Computed values

Al6As5Sb [P3m1]
functional: PET-MAD-S 1.6 (machine-learned potential)
volume: 24.0 Å³/atom

carbon [R-3m], starting from R-3m structure 2
functional: LDA
volume: 8.6 Å³/atom
measured: C (Fd-3m): volume 5.67 Å³/atom (293 K, diffraction)

ordered InP<sub>0.5</sub>As<sub>0.5</sub> [Pm]
functional: GFN1-xTB (tight binding)
volume: 27.2 Å³/atom

B<sub>4</sub>N<sub>3</sub>P [P-6m2]
functional: GFN1-xTB (tight binding)
remark: doubtful: it relaxed to a cell whose proportions differ from the given one's by over 8%
volume: 10.5 Å³/atom

VFeC [P3m1], at 4 GPa
functional: PBEsol
volume: 9.6 Å³/atom

inverse perovskite Ca<sub>3</sub>SnO
functional: r2SCAN
volume: 22.5 Å³/atom
measured: volume 22.59 Å³/atom (diffraction)

Cu<sub>3</sub>TeS<sub>3</sub>Cl [R3m], (0001) in-plane biaxial strain of +1%
functional: PET-OMAD-S (machine-learned potential)
volume: 19.6 Å³/atom
measured: unstrained Cu3TeS3Cl (R3m): volume 20.25 Å³/atom (diffraction)

half-Heusler TiCoSb [F-43m], +2.4% biaxial strain in the (111) plane
functional: PBE
volume: 17.5 Å³/atom

intermetallic TaWCo<sub>6</sub> [P4/mmm], (001) in-plane biaxial strain of +0.8%
functional: PBEsol
volume: 11.4 Å³/atom

Bi<sub>3</sub>SbSe<sub>3</sub>Te<sub>3</sub> [Cm], (001) in-plane biaxial strain of +2%
functional: MACE-MPA-0 (machine-learned potential)
volume: 34.1 Å³/atom

bcc elemental tantalum, (110) in-plane biaxial strain of +1.5%
functional: PET-OMat-S (machine-learned potential)
volume: 18.4 Å³/atom
measured: unstrained Ta (Im-3m): volume 18.06 Å³/atom (diffraction)

copper thallium indium selenide Cu<sub>2</sub>TlInSe<sub>4</sub> [I-4], -2.4% [001] uniaxial strain
functional: PBE
volume: 25.9 Å³/atom

Li4MgZnSiGeO8 [Pm], at 4.5 GPa
functional: r²SCAN+D3(BJ)
volume: 9.8 Å³/atom

TiSnSe4 [P-3m1]
functional: LDA
volume: 22.5 Å³/atom

ordered W<sub>0.5</sub>Mo<sub>0.5</sub>N [Imm2], +1% [100] uniaxial strain
functional: r2SCAN
volume: 10.2 Å³/atom

gallium aluminum nitride GaAl<sub>6</sub>N<sub>7</sub> [R3m], under 5 GPa
functional: PBEsol
volume: 10.4 Å³/atom